Ta4GaZnC2 (P-6m2) | SOGGA | atomic volume 14.0 Å3/atom
Sb2Se2Te (R3m), +1% uniaxial strain along [0001] | rev-vdW-DF2 | atomic volume 29.1 Å3/atom; vs experiment: unstrained Sb2Se2Te (R3m): volume = 28.79 Å³/atom (diffraction)
PtSn3S8 (R-3m) | PET-MAD-S 1.6 (machine-learned potential) | atomic volume 23.0 Å3/atom
InGaSe2 (P3m1), at 1.5 GPa | PET-MAD-S 1.6+D3(BJ) (machine-learned potential) (remark: without LO-TO splitting) | highest-frequency Γ mode without LO–TO splitting 274 cm^-1
Cd2AuAg (Fm-3m) | r2SCAN+SOC | density of states N(E) averaged over approximately EF ± 0.2 eV 0.243 states/eV per atom | Fermi velocity averaged over the Fermi surface 14.69 10⁵ m/s
Nb4TaMo3 (P4/mmm) | AM05 | atomic volume 16.5 Å3/atom
ordered Mg0.4Zn0.2Cd0.4O (Imm2) | r²SCAN | a-axis lattice constant 3.325 angstrom | unit-cell parameter b 16.79 angstrom | length of lattice vector c 4.808 angstrom | crystallographic density Dx 5.183 g/cc | nearest-neighbor distance averaged over all atoms 2.013 angstrom
CBiO3 (R-3m) | rVV10 | enthalpy of formation -1.37 eV per atom
InMnVBr6 (P312) | GGA-PBEsol | lowest optical phonon frequency at Γ (imaginary shown as negative) 35.59 cm^-1
AlTaPt2 (Pmm2), on the lattice of MgTaPt2 | HISS+SOC | density of states N(E) averaged over approximately EF ± 0.2 eV 0.290 states/eV per atom | Fermi velocity averaged over the Fermi surface 6.797 10⁵ m/s
rhombohedral LAO, -1.5% biaxial strain in the (0001) plane | r2SCAN+D3(BJ)-ATM | computed electronic band gap 4.26 eV; vs experiment: unstrained LaAlO3 (R-3c): band gap = 5.6 eV (single crystal, optical measurement)
La7Tl (Fm-3m) | SevenNet-0 (machine-learned potential) | modulus of rigidity (Hill average) 3.25 GPa | Young's modulus E in the Hill approximation 9.38 GPa | elastic constant C11 32.30 GPa | elastic constant C12 25.10 GPa | elastic constant C44 3.04 GPa | VRH Poisson's ratio 0.443